Calculated properties

Q: What does PET-OMat-S (machine-learned potential) give for AlBiS in Cmc21?
A: The energy of formation is -0.52 eV/atom.

Task: estimate the mBEEF result for C34H20F4O2 in P-1 (remark: doubtful).
Answer: mean electron mass 3.14 m_e

Q: What does SevenNet-0 (machine-learned potential) give for cesium tellurate in I4/mmm (remark: doubtful: it relaxed to a cell whose proportions differ from the given one's by over 8%)?
A: The lowest optical phonon at the zone centre (negative if imaginary) is 62.26 cm⁻¹.

Q: What does vdW-DF2 give for PbPd6Bi in Amm2 (remark: doubtful: it includes the strain energy of another functional's geometry)?
A: The energy of formation is -0.05 eV/atom.

Task: estimate the HSE06 result for Y2ZnSi in P4/mmm.
Answer: energy of formation -0.52 eV/atom

Task: estimate the r2SCAN+rVV10 result for tungsten diselenide in P-6m2 (at 1 GPa).
Answer: hole mass (harmonic mean over directions) 0.871 m_e
As measured, WSe2 (single layer, P63/mmc) has a hole mass of 0.54 m_e (monolayer, film, ARPES).

Q: What does HSE06 give for ordered Ta0.6Nb0.4C in Immm (+1.5% biaxial strain in the (010) plane)?
A: The density of states within about 0.2 eV of the Fermi level is 0.291 states/eV per atom.

Task: estimate the SevenNet-l3i5 (machine-learned potential) result for ordered AlAs0.25Sb0.75 in R3m.
Answer: lowest optical phonon at the zone centre (negative if imaginary) 39.18 cm⁻¹

Task: estimate the PBEsol result for TiCoGe in P-62m.
Answer: elastic constant C13 148.5 GPa, elastic constant C33 279.2 GPa, elastic constant C44 105.4 GPa, largest spin moment on one atom 0.132 μB, Poisson's ratio (Hill average) 0.297 and longitudinal speed of sound in a polycrystal 6.404 km/s

Task: estimate the r2SCAN+rVV10 result for Sn4Se3SC4N4F4 in Pm (+0.75% biaxial strain in the (001) plane).
Answer: longest distance from F to its first shell of neighbours 2.564 Å and strain normal to the (001) plane -1.106 %

Task: estimate the MS0 result for PbZn3SSe3 in P3m1 (remark: doubtful: it includes the strain energy of another functional's geometry).
Answer: energy of formation -0.56 eV/atom

Task: estimate the SevenNet-l3i5 (machine-learned potential) result for YTiPd6 in Pmm2.
Answer: shear modulus (Hill average) 35.86 GPa, Young's modulus (Hill average) 99.55 GPa, Poisson's ratio (Hill average) 0.388, longitudinal speed of sound in a polycrystal 4.503 km/s, transverse speed of sound in a polycrystal 1.927 km/s and elastic Debye temperature 253.8 K